DFT results

crystal & space group & case & experiment & method & remark & calculated min. direct gap [eV] \\
\hline
6H-SiC & P63mc & - & SiC (cubic, F-43m): smallest direct gap = 6.0 eV (300 K) & PBE0@PBE & - & 4.835 \\
CsInCl4 & P42/nmc & -2.25% biaxial strain in the (001) plane, other dimensions held & - & HSE06@PBE & - & 5.166 \\
anatase TiO2 & I41/amd & at 4 GPa & TiO2 (anatase, I41/amd) at ambient pressure: smallest direct gap = 3.98 eV (experiment quoted from earlier work) & HSE06 & - & 3.938 \\
ScAlN2 & P3m1 & at 10 GPa & - & GW (G₀W₀@PBEsol) & - & 3.179 \\
cubic boron arsenide & F$\bar{4}$3m & - & smallest direct gap = 4.12 eV (298 K, ellipsometry) & PBEsol+D3(BJ) & - & 3.352 \\
Mo2SeTe3 & P-6m2 & - & - & PBE0@PBE & - & 1.653 \\
In$_2$AlPAs$_2$ & P3m1 & - & - & HSE06 & - & 1.174 \\
SnSi$_2$Ge$_3$ & Imm2 & - & - & GW (G₀W₀@PBE) & - & 1.006 \\
MoSSe & - & 2D slab & - & HSE06@PBE & - & 2.345 \\
ordered In$_{0.25}$Ga$_{0.25}$Al$_{0.5}$N & No. 115 & - & - & r2SCAN & - & 2.200 \\
SrCaSn$_2$O$_6$ & P4/mmm & - & - & HSE06@PBE & - & 3.768 \\
WMoS$_2$Se$_2$ & - & 2D slab, both in-plane lattice constants changed by +2.25% & - & HSE06@PBE & - & 1.936 \\
Sn$_2$HfGeN$_4$ & Cm & +1.5% strain applied along the [100] axis & - & PBE & - & 1.730 \\
Sc$_5$Al$_3$N$_8$ & R$\bar{3}$m & at p = 4 GPa & - & PBE0 & - & 3.410 \\
In2PAs & R3m & - & - & HSEsol & - & 0.666 \\
CdZnTe2 & R3m & - & - & HSE06@PBE & - & 1.544 \\
aluminum antimonide & - & - & smallest direct gap = 2.3 eV (zincblende, 295 K, critical point E0, electroreflectance) & PBE0 & - & 2.788 \\
Ba2TiPbO6 & Amm2 & - & - & PBE0 & - & 3.222 \\
rhombohedral aluminum carbide & - & - & - & GW (G₀W₀@PBEsol) & - & 2.849 \\
SnSi$_3$ & P$\bar{4}$m2 & - & - & LDA & doubtful: the gap is so narrow that the bands may be crossed or inverted & 0.395 \\
In2GaAlO6 & P-6m2 & +1.2% biaxial strain in the (0001) plane & - & PBEsol & - & 2.020 \\
Zr$_2$SnPtSe$_8$ & - & 2D slab, uniaxial strain of +1.6% parallel to the shortest primitive vector & - & PBE & - & 0.391 \\
Mg$_6$CdZnO$_8$ & P2/m & biaxially strained by +0.5% in the (010) plane & - & HSE06@PBE & - & 4.364 \\
Rb$_2$MgZnF$_6$ & P4/mmm & - & - & PBEsol & - & 5.854 \\
Mo$_2$SSe$_3$ & P2/m & under +3% shear between [010] and [001] & - & PBE+D3(BJ) & - & 1.110 \\
GST124 & - & 2D slab & - & revPBE & - & 0.562 \\
ZrPtS$_4$ & P$\bar{3}$m1 & - & - & HSE06@PBE & - & 2.038 \\
hafnium diselenide & P4$_2$/nmc & - & HfSe2 (1T, P-3m1): smallest direct gap = 2.02 eV (reflectivity) & HSE06@PBE & - & 1.038 \\
Mg2SeTe & R3m & - & - & SCAN & - & 2.324 \\
WMoSTe$_3$ & P3m1 & biaxially strained by -2.4% in the (0001) plane & - & HSE06 & - & 1.065 \\
In$_2$Al$_3$As$_5$ & C2 & +2% equibiaxial strain in (001), other strain components zero & - & HSE06@PBE & - & 1.124 \\
Sn$_4$Si$_4$Te$_9$S$_3$ & P1 & in the unit cell of Sn$_4$Ge$_4$Te$_9$S$_3$ & - & HSE06 & - & 1.502 \\